{"compound": "AlLaO6ScY", "space_group": "R3, No. 146", "system": "biaxially strained by +0.8% in the (10-10) plane", "method": "r2SCAN meta-GGA", "lattice constant c [Å]": 13.45, "density [g/cm³]": 5.521, "mean distance to the nearest neighbour [Å]": 2.014, "shortest distance from O to its first shell of neighbours [Å]": 1.906, "longest distance from O to its first shell of neighbours [Å]": 2.284, "strain normal to the (10-10) plane [%]": -0.518}
{"compound": "aluminum lutetium oxide (AlLuO3)", "space_group": "P3m1, No. 156", "method": "DFT (PBEsol)", "remark": "doubtful", "lattice constant c [Å]": 6.273, "mean distance from the Al site to its 7 nearest neighbours [Å]": 2.329}
{"compound": "Ca2GeN4Ti", "space_group": "I-4, No. 82", "system": "uniaxial strain ε = -2% along [100]", "method": "DFT (PBEsol)", "lattice constant c [Å]": 7.728, "density [g/cm³]": 3.897, "mean distance to the nearest neighbour [Å]": 2.001, "shortest distance from Ge to its first shell of neighbours [Å]": 1.872, "longest distance from Ge to its first shell of neighbours [Å]": 1.874, "mean transverse strain [%]": 0.962}
{"compound": "WMo3Te8", "space_group": "P-6m2", "system": "-1% uniaxial strain along [11-20]", "method": "rVV10", "lattice constant c [Å]": 28.53, "density [g/cm³]": 7.809, "mean distance to the nearest neighbour [Å]": 2.761, "shortest distance from Te to its first shell of neighbours [Å]": 2.760, "longest distance from Te to its first shell of neighbours [Å]": 2.771, "mean transverse strain [%]": 0.216}
{"compound": "cristobalite-type BAsO4", "space_group": "I-4", "system": "+3% biaxial strain in the (110) plane", "measured": "unstrained BAsO4 (I-4): a = 4.466, c = 6.814 Å (diffraction), density 3.642 g/cm³", "method": "DFT (PBEsol)", "lattice constant c [Å]": 7.013, "density [g/cm³]": 3.430, "mean distance to the nearest neighbour [Å]": 1.517, "shortest distance from B to its first shell of neighbours [Å]": 1.478, "longest distance from B to its first shell of neighbours [Å]": 1.478, "strain normal to the (110) plane [%]": -1.920}
{"compound": "ordered Na0.5Li0.5NbO3", "space_group": "R3, No. 146", "system": "biaxially strained by +1.6% in the (11-20) plane", "method": "DFT (PBE)", "lattice constant c [Å]": 14.24, "density [g/cm³]": 4.284, "mean distance to the nearest neighbour [Å]": 1.954, "shortest distance from Na to its first shell of neighbours [Å]": 2.361, "longest distance from Na to its first shell of neighbours [Å]": 2.558, "strain normal to the (11-20) plane [%]": -0.838}
{"compound": "hcp Zr", "system": "biaxially strained by +1.5% in the (10-10) plane", "measured": "unstrained Zr (P63/mmc): density 6500 kg/m³ (343 K); unstrained Zr (hcp, P63/mmc): a = 3.23, c = 5.14 Å (298 K)", "method": "DFT (PBE)", "lattice constant c [Å]": 5.251, "density [g/cm³]": 6.404, "mean distance to the nearest neighbour [Å]": 3.203, "shortest distance from Zr to its first shell of neighbours [Å]": 3.203, "longest distance from Zr to its first shell of neighbours [Å]": 3.271, "strain normal to the (10-10) plane [%]": -1.311}
{"compound": "ordered ZnS0.6Se0.4", "space_group": "R3m, No. 160", "system": "biaxially strained by +3% in the (10-10) plane", "method": "DFT-LDA", "lattice constant c [Å]": 48.42, "density [g/cm³]": 4.694, "mean distance to the nearest neighbour [Å]": 2.351, "shortest distance from Se to its first shell of neighbours [Å]": 2.396, "longest distance from Se to its first shell of neighbours [Å]": 2.462, "strain normal to the (10-10) plane [%]": -2.425}
{"compound": "tetragonal Br6K2Sn", "space_group": "P4/mnc, No. 128", "system": "uniaxial strain ε = +2% along [100]", "measured": "unstrained Br6K2Sn (phase not stated): density 3.78 g/cm³", "method": "DFT (PBE)", "lattice constant c [Å]": 11.12, "density [g/cm³]": 3.482, "mean distance to the nearest neighbour [Å]": 2.841, "shortest distance from K to its first shell of neighbours [Å]": 3.498, "longest distance from K to its first shell of neighbours [Å]": 3.852, "mean transverse strain [%]": -0.526}
{"compound": "MnCoPt", "space_group": "I4mm", "system": "+1% biaxial strain in the (100) plane", "method": "DFT (PBEsol)", "lattice constant c [Å]": 8.939, "density [g/cm³]": 13.57, "mean distance to the nearest neighbour [Å]": 2.467, "shortest distance from Pt to its first shell of neighbours [Å]": 2.597, "longest distance from Pt to its first shell of neighbours [Å]": 2.951, "strain normal to the (100) plane [%]": -1.903}
{"compound": "ReSSe", "space_group": "P-6m2", "method": "PBE+D3(BJ)", "remark": "doubtful", "lattice constant c [Å]": 24.89}
{"compound": "H3TeCCl3", "space_group": "P21/c, No. 14", "method": "r2SCAN+D3(BJ)", "lattice constant c [Å]": 10.60, "density [g/cm³]": 2.800, "mean distance to the nearest neighbour [Å]": 1.749, "β of the conventional cell [°]": 120.8, "shortest distance from Cl to its first shell of neighbours [Å]": 2.381, "longest distance from Cl to its first shell of neighbours [Å]": 2.971}